DFT results

In3GaSe3S (Cm), two-dimensional crystal, 2L by r²SCAN+D4 => hole eff. mass (directional harmonic avg.) 2.771 m_e
B6P5As (Cm), S_P (site 4 of 5), substituted fraction x = 1/15 by r²SCAN => lattice parameter a 10.70 Å, lattice parameter b 3.241 Å, unit-cell parameter c 9.137 Å, avg. dopant–NN distance (4 neighbors) 1.996 Å, change in average atomic volume -0.116 %
Sn2SbCl (R-3m), (11-20) surface, 4.5 Å film by WC => electron affinity 4.11 eV
LiCoF4 (P21/c) by PBE (remark: not the ground state) => cell volume per atom 11.2 Å³ per atom; vs expt.: volume 10.61 Å³/atom (diffraction)
MoRe3S4Te4 (R3m), neutral Te vacancy (next to 3 Re), 24-atom cell, from the pure elements by r²SCAN (remark: doubtful: it includes the strain energy of another functional's geometry) => defect formation energy 2.41 eV
zinc-blende ZnS(1 1 0) surface (F-43m), 9.5 Å thick by PBEsol => E_surf 0.54 J m⁻²
TaNbAs2O10 (Pmc2_1) by PBE => cell volume per atom 16.3 Å³ per atom
ZrCuSiAs (P4/nmm), Ge_As, substituted fraction x = 1/8 by PBE => electronic density of states near the Fermi level (within about 0.4 eV) 0.206 states/eV per atom
TiSnSe(11-20) surface (P3m1), 6.7 Å thick by r²SCAN (remark: doubtful: so small a gap may close between the k-points) => computed VBM–CBM gap 0.04 eV
TiGeSi(0 0 1) surface (P2/c), 6.1 Å thick by PBE => electronic density of states near the Fermi level (within about 0.2 eV) 0.711 states/eV per atom
ferroelectric LiTaO3(11-20) surface (R3c), 10.4 Å thick by HSE06 => ionization potential 7.91 eV
half-Heusler YPtSb, Sc_Y, substituted fraction x = 1/8 by r²SCAN => computed largest gap near E_F 0.404 eV, computed energy of the lowest unoccupied state relative to the highest occupied state 0.404 eV; vs expt.: undoped YPtSb (F-43m): band gap 0.16 eV (high-temperature resistivity)